* Ba1 Ni4 O8 (No. 166): r2SCAN V/N 13.6 A^3/atom
* Fe2Sn3Si (I4mm): LAK density of states N(E) averaged over approximately EF ± 0.4 eV 0.302 states/eV per atom, electron spin polarization in an energy window around EF 12.12 %, largest on-site spin moment 2.343 μ_B
* As7 B1 Ga5 In1 (No. 160): GFN1-xTB (tight binding) V/N 22.6 A^3/atom
* Au3 In1 (No. 221): PBEsol V/N 17.9 A^3/atom [experiment: Au3 In1 (Pmmn): volume 17.98 Å³/atom (diffraction)]
* Al1 O3 Sc1 (No. 167): HSE06 calculated energy gap 5.78 eV
* In1 Ni1 Sc1 Zn1 (No. 216): MACE-MPA-0 (machine-learned potential) lowest optical-branch frequency at the BZ center (negative for an imaginary mode) 91.67 cm⁻¹
* Au1 Li1 P2 (No. 12): sX-LDA calculated energy gap 0.44 eV
* Ba6PtAg (Amm2), on the lattice of Ca6PtAg: PBEsol density of states N(E) averaged over approximately EF ± 0.2 eV 0.991 states/eV per atom